Computed values

We ran r2SCAN on Au (Fm-3m) and found that its C44 is 26.58 GPa, its VRH Poisson's ratio is 0.442, its polycrystalline longitudinal sound velocity is 3.107 km/s, its polycrystalline transverse sound velocity is 1.004 km/s and its elastic Debye temperature θD is 130.9 K. Experimentally, it has a C44 of 42.6 GPa (single crystal, 300 K), a Poisson's ratio of 0.42, a longitudinal speed of sound of 3240 m/s, or 3.24 km/s (293 K, hard drawn), a transverse speed of sound of 1200 m/s (293 K, hard drawn) and a Debye temperature of 165 K (fcc, 0 K, calorimetric). We ran GFN1-xTB (tight binding) on AlBIn6N8 (P-42m) and found that its C44 is 44.81 GPa. We ran PET-OMat-S+D3(BJ) (machine-learned potential) on C2Na2Pd (P-3m1) and found that its C44 is 9.44 GPa, its VRH Poisson's ratio is 0.308, its polycrystalline longitudinal sound velocity is 4.755 km/s, its polycrystalline transverse sound velocity is 2.504 km/s and its elastic Debye temperature θD is 320.7 K. We ran PBE+D3(BJ) on BiPSeTe2 (R3m) and found that its C44 is 37.00 GPa. When CdHgBr2I2 (P-4m2) is calculated with PET-OMAD-S+D3(BJ) (machine-learned potential), the C44 is 6.97 GPa. We ran MACE-MPA-0 (machine-learned potential) on Ni3PdSi8 (P4/mmm) and found that its C44 is 26.49 GPa. We ran SevenNet-0 (machine-learned potential) on Ba2O6SnZr (P4/mmm) and found that its C44 is 80.86 GPa. We ran SevenNet-0 (machine-learned potential) on CaSSbY (P4/mmm) and found that its C44 is 18.18 GPa. When Cd3HgS2Se2 (P3m1) is calculated with Stillinger-Weber (force field), the C44 is 28.70 GPa, the VRH Poisson's ratio is 0.270, the polycrystalline longitudinal sound velocity is 4.092 km/s, the polycrystalline transverse sound velocity is 2.295 km/s and the elastic Debye temperature θD is 255.7 K. When C3Ge5 (P3m1) is calculated with PET-OMat-S (machine-learned potential), the C44 is 41.21 GPa, the VRH Poisson's ratio is 0.285, the Vickers hardness predicted by an empirical model is 8.148 GPa, the polycrystalline longitudinal sound velocity is 5.643 km/s, the polycrystalline transverse sound velocity is 3.093 km/s and the elastic Debye temperature θD is 419.2 K. When Rh4SnAs (R-3m) is calculated with PET-OMat-S (machine-learned potential), the C44 is 62.09 GPa, the VRH Poisson's ratio is 0.387, the polycrystalline longitudinal sound velocity is 4.737 km/s, the polycrystalline transverse sound velocity is 2.036 km/s and the elastic Debye temperature θD is 265.3 K. When Na2NbO6Ta (R-3) is calculated with MACE-MPA-0 (machine-learned potential), the C44 is 24.58 GPa, the VRH Poisson's ratio is 0.326, the polycrystalline longitudinal sound velocity is 6.028 km/s, the polycrystalline transverse sound velocity is 3.064 km/s and the elastic Debye temperature θD is 442.8 K. When Pt3Sc (Pm-3m) (at the lattice parameters of ScGa3) is calculated with PBE, the C44 is 74.76 GPa, the VRH Poisson's ratio is 0.281, the polycrystalline longitudinal sound velocity is 3.729 km/s, the polycrystalline transverse sound velocity is 2.059 km/s and the elastic Debye temperature θD is 263.1 K. When Al2NP (R3m) is calculated with PET-MAD-S 1.6 (machine-learned potential), the C44 is 61.95 GPa. When Cu3Au-type HfIr3 is calculated with optB88-vdW, the C44 is 201.7 GPa, the VRH Poisson's ratio is 0.271, the polycrystalline longitudinal sound velocity is 4.918 km/s, the polycrystalline transverse sound velocity is 2.758 km/s and the elastic Debye temperature θD is 365.3 K. We ran PET-OMat-S (machine-learned potential) on CoAl3 (R-3m) and found that its C44 is 50.59 GPa, its VRH Poisson's ratio is 0.287, its polycrystalline longitudinal sound velocity is 6.516 km/s, its polycrystalline transverse sound velocity is 3.562 km/s and its elastic Debye temperature θD is 486.5 K.